Simulation summary

ScYO3 in R3c, -2.25% uniaxial strain along [0001] | mBJ | average electron effective mass: 3.04 m_e
InSbSe₂Te in #160 | SevenNet-l3i5+D3(BJ) (machine-learned potential) | bulk elastic modulus: 32 GPa
rock-salt NbC in Fm-3m, at 3 GPa | PBEsol | atomic volume: 10.9 Å3/atom; vs experiment: NbC (Fm-3m) at ambient pressure: volume 11.16 Å³/atom (diffraction)
GeSc2Se2Te2, sheet | LDA (VWN) | theoretical lowest direct bandgap: 0.618 eV
CsLiTa₂O₆ in #123 | RPBE (remark: doubtful: it includes the strain energy of another functional's geometry) | E_f: -2.23 eV per atom
HfNbN₂ in #123, on the lattice of HfVN2 | PBE | avg. NN distance r_NN: 2.185 Å | mean distance between the niobium site and the 6 closest atoms: 2.186 Å
tetragonal rutile SnO₂, +0.75% biaxial strain in the (110) plane | rigid-ion Morse (force field) | atomic volume: 12.1 Å3/atom; vs experiment: unstrained SnO2 (P42/mnm): volume 11.92 Å³/atom (diffraction)
Nb₃V₃Sn₂ in #155, +0.8% biaxial strain in the (0001) plane | WC | density of states N(E) averaged over approximately E_F ± 0.2 eV: 1.318 states/eV per atom | E(ε) − E(0): 1.023 meV/atom | mean in-plane stress (negative in compression): 1.518 GPa
L12 Pt₃Sn in #221, at 5 GPa | r2SCAN (remark: without LO-TO splitting) | highest Γ-point phonon frequency: 182 cm^-1
WGePbO₆ in #3, at 2 GPa | PBEsol | longest center-to-vertex distance in the O coordination polyhedron: 1.827 Å | change in cell volume: -16.45 %
TaW₃S₆Te₂ in #187, +1.5% biaxial strain in the (0001) plane | PBE+D3(BJ) | atomic volume: 19.7 Å3/atom
BaCaLuAsO₆ in #216 | PBE | theoretical bandgap energy: 3.07 eV
PbTi₂HfS₆ in #123 | PBEsol | mass density: 5.780 g/cc | avg. NN distance r_NN: 2.511 Å | a-axis length: 4.403 Å | unit-cell parameter c: 9.983 Å | mean distance between the hafnium site and the 12 closest atoms: 2.912 Å
Zr₂PbSiO₈ in #82 | MACE-MPA-0+D3(BJ) (machine-learned potential) | lowest optical-branch frequency at the BZ center (negative for an imaginary mode): 51.66 cm^-1
WCr3O8 in Cmmm, +0.8% biaxial strain in the (001) plane | PBEsol | net spin moment: 0.66 μB/atom
Au₂AgSn₂ in #156 | PBE | density of states N(E) averaged over approximately E_F ± 0.2 eV: 0.393 states/eV per atom
Ta3W3N4 in P4mm | r2SCAN | E_f: -0.76 eV per atom
SiO₂ in #1, +2% biaxial strain in the (001) plane | LDA | average electron effective mass: 1.85 m_e; vs experiment: SiO2 (amorphous): electron mass 0.5 m_e (film, tunnelling effective mass, thermally grown thin oxide, Fowler-Nordheim tunnelling)
HfZrO₄ in #115, -1% biaxial strain in the (001) plane | PBEsol | atomic volume: 10.8 Å3/atom
MnRuPtNi₅ in #71 | PET-OMat-S (machine-learned potential) (remark: without LO-TO splitting) | highest Γ-point phonon frequency: 257 cm^-1
HfZr₃Si₄ in #6 | PET-OMAD-S (machine-learned potential) | atomic volume: 17.1 Å3/atom
TiOTe in #156 | r2SCAN+rVV10 | density of states N(E) averaged over approximately E_F ± 0.2 eV: 0.466 states/eV per atom | ⟨v_F⟩: 1.845 10⁵ m/s
VN in #186 | PBE | a-axis length: 3.006 Å | unit-cell parameter c: 5.472 Å | mass density: 5.037 g/cc | avg. NN distance r_NN: 1.866 Å | shortest center-to-vertex distance in the V coordination polyhedron: 1.866 Å | longest center-to-vertex distance in the V coordination polyhedron: 1.941 Å; vs experiment: VN (face-centred cubic, Fm-3m): density 6.13 g/cm³
Co₄HfZrSi₄ in #65, at 5 GPa | LAK | density of states N(E) averaged over approximately E_F ± 0.2 eV: 0.394 states/eV per atom